{"formula": "LiHfRhGe", "sg": "F4̄3m", "xc": "r2SCAN", "volume per atom [Å3/atom]": 14.8}
{"formula": "lithia", "sg": "Fm3̄m", "xc": "BLYP", "volume per atom [Å3/atom]": 8.4, "measured": "volume 8.26 Å³/atom (diffraction)"}
{"formula": "TiReS3Se", "sg": "P3m1", "xc": "optB88-vdW", "electronic DOS in a window of about ±0.2 eV centered on the Fermi energy [states/eV per atom]": 0.708, "spin polarisation near the Fermi level [%]": 36.37, "maximum local spin moment [μB]": 0.327}
{"formula": "MnFeAgAl3", "sg": "I4/mmm", "xc": "LDA", "remark": "doubtful: it includes the strain energy of another functional's geometry", "formation enthalpy [eV atom⁻¹]": -0.25}
{"formula": "Al₂NP", "sg": "R3m", "case": "-3.6% (0001) biaxial strain, out-of-plane dimension fixed", "xc": "SCAN+rVV10", "energy difference ΔE with respect to the unstrained lattice [meV atom⁻¹]": 35.94, "mean in-plane stress σ∥ (positive = tensile) [GPa]": -10.85}
{"formula": "Sc₄ZrO₄", "sg": "I4/m", "case": "lattice parameters set to Sc₄ZrN₄ values", "xc": "PBEsol", "electronic DOS in a window of about ±0.2 eV centered on the Fermi energy [states/eV per atom]": 0.499}
{"formula": "ringwoodite (magnesium orthosilicate)", "case": "ε_biax = +1% in the (110) plane", "xc": "r2SCAN", "static dielectric constant ε0": 7.8, "measured": "unstrained Mg2SiO4 (forsterite, Pnma): static permittivity 6.2 (298 K)"}
{"formula": "TaV2C2", "sg": "Immm", "xc": "SevenNet-l3i5 (machine-learned potential)", "lowest q = 0 optical phonon frequency ν_opt (minus sign if imaginary) [cm-1]": 108.1}
{"formula": "Cu₂CoBr₄", "sg": "I4̄2m", "xc": "r2SCAN", "formation enthalpy [eV atom⁻¹]": -0.59}
{"formula": "ZrFe5O3", "sg": "P31m", "case": "on the lattice of ZrTi5O3", "xc": "HSE06", "magnetic moment per atom [μB/atom]": 1.77}
{"formula": "YCo₂BSi", "sg": "I4mm", "xc": "TM", "formation enthalpy [eV atom⁻¹]": -0.69}
{"formula": "chalcopyrite cadmium germanium phosphide", "xc": "r2SCAN", "volume per atom [Å3/atom]": 22.5, "measured": "volume 22.15 Å³/atom (diffraction)"}
{"formula": "Sr4Se2BrCl3", "sg": "Cm", "xc": "PBEsol", "static dielectric constant ε0": 8.1}
{"formula": "Sc₂InN₃", "sg": "P3̄m1", "case": "at 8 gigapascals", "xc": "PET-MAD-S 1.6+D3(BJ) (machine-learned potential)", "volume per atom [Å3/atom]": 11.1}
{"formula": "V₄MoAl", "sg": "P4/mmm", "xc": "HSE06", "remark": "without LO-TO splitting", "ω_max(Γ) [cm-1]": 349}
{"formula": "B11 TiAg", "case": "+2.4% [100]/[001] shear strain", "xc": "r2SCAN", "lowest q = 0 optical phonon frequency ν_opt (minus sign if imaginary) [cm-1]": 90.17}